DFT results

r²SCAN run on Na₂CdCl₄ (Pbam) finished: theoretical density = 3.02 g cm⁻³, energy above the convex hull of competing phases = 5 meV per atom, cohesive energy (E_coh) = 2.99 eV per atom
r²SCAN run on Zr8Bi (I4/mmm), (301) surface finished: workfunction = 4.1 eV
AFQMC on cohesion (against r²SCAN) run on lithium orthoantimonate (P2/c) finished: AFQMC correction to the cohesive energy = 0.03 eV per atom
HSE run on Bi14CrO24 (P1) finished: calculated lowest direct bandgap = 3.62 eV, theoretical density = 8.35 g cm⁻³, energy above the convex hull of competing phases = -4 meV per atom
r²SCAN run on NaSrYH₆ (P3) finished: cell volume per atom = 13 Å^3/atom
HSE run on Sc₄C₃ (I4̄3d) finished: calculated bandgap = 1.0 eV
HSE run on chromium(IV) oxide (Pnma) finished: E_f = -1.8 eV per atom [experiment: CrO2 (P42/mnm): formation enthalpy = -581.2 kJ/mol]
r²SCAN run on HoVB4 (Pbam) finished: E_f = -0.8 eV per atom
r²SCAN run on LiTm₃In₄ (Im3̄m) finished: E_f = -0.5 eV per atom
r²SCAN+rVV10 run on CdZn₄Se₅ (I4̄m2) finished: calculated bandgap = 1.6 eV [experiment: Cd0.2Zn0.8Se (alloy, zincblende, F-43m): band gap = 2.37 eV (film, 300 K, spectroscopic ellipsometry)]
diffusion Monte Carlo on cohesion (with LDA's fixed nodes) run on SrSbF5 (Pbcm) finished: atomisation energy per atom calculated with diffusion QMC = 4.45 eV per atom
r²SCAN run on NaSrBr3 (R-3) finished: theoretical density = 3.41 g cm⁻³, energy above the convex hull of competing phases = 27 meV per atom, cohesive energy (E_coh) = 3.52 eV per atom
HSE run on BaSrS₂ (P4/mmm) finished: calculated lowest direct bandgap = 3.24 eV, theoretical density = 3.94 g cm⁻³, energy above the convex hull of competing phases = 33 meV per atom
r²SCAN run on calcium monoaluminate-II, (100) surface plane finished: surface energy σ = 1.4 J m⁻²
r²SCAN run on lithium trichlorostannate (R3c) finished: total magnetic moment per atom = 0.0 Bohr magnetons per atom
r²SCAN run on TiPdGe (Pnma) finished: bulk modulus K = 165 GPa
HSE run on YZrF₇ (P2₁) finished: calculated lowest direct bandgap = 8.43 eV, bandgap calculated with spin–orbit coupling (SOC) = 8.41 eV
r²SCAN run on HfZnGe2 (P4/nmm) finished: shear modulus = 72 GPa, Young's modulus of elasticity = 178 GPa
derived from AFQMC on cohesion (with the RPA's size correction) run on gamma-magnesium orthogermanate finished: correlation contribution to E_coh = 1.82 eV per atom
GW (G₀W₀@HSE06) run on Mg₂ZnAs₂ (P3m1) finished: calculated bandgap = 1.5 eV
r²SCAN run on CrB-type SrSi (Cmcm) finished: shear modulus = 34 GPa, Young's modulus of elasticity = 82 GPa
diffusion Monte Carlo on cohesion (with LDA's fixed nodes, against r²SCAN+rVV10) run on vacancy-ordered double perovskite Rb2TeCl6 (Fm-3m) finished: change in cohesive energy on going from DFT to diffusion QMC = -0.15 eV per atom
HSE run on Ag₂InBSe₄ (I4̄) finished: calculated lowest direct bandgap = 1.67 eV
HSE run on ScSbS3 (Pnma) finished: calculated bandgap = 2.1 eV
r²SCAN run on PtTi₃N₂ (P6₃/mmc) finished: theoretical density = 8.72 g cm⁻³, energy above the convex hull of competing phases = 52 meV per atom, cohesive energy (E_coh) = 6.47 eV per atom, electronic density of states at the Fermi level N(EF) = 0.43 per eV per atom
G₀W₀@r²SCAN (with r²SCAN's spin-orbit coupling added) run on Cd₃Te₂Se (P3m1) finished: calculated direct QP gap (G₀W₀+SOC) = 1.08 eV, calculated minimum direct gap minus fundamental gap from G0W0 with spin-orbit coupling = 0.00 eV
r²SCAN run on Ti5NbC3 (C2/m) finished: total magnetic moment per atom = 0.0 Bohr magnetons per atom
r²SCAN run on Sr₃B₂S₆ (C2/c) finished: total magnetic moment per atom = 0.0 Bohr magnetons per atom
HSE run on ScCrTeO₆ (P321) finished: E_f = -2.2 eV per atom
r²SCAN run on manganese tetraboride (Pnnm) finished: max. atomic moment = 0.74 μ_B, saturation magnetisation μ_0M_s = 0.00 T, magnitude of the spin polarization at the Fermi level = 0.00 %, energy of the lowest non-ferromagnetic order relative to the ferromagnetic state = -15 meV per magnetic atom
r²SCAN run on CeNiGa₂ (Cmmm) (remark: not an altermagnet) finished: current spin polarization along the optimal direction = 0.00 %, maximum altermagnetic splitting ΔE_max = 0.00 eV, average altermagnetic spin splitting = 0.000 eV
r²SCAN run on BaCuN (C2/c) finished: bulk modulus K = 58 GPa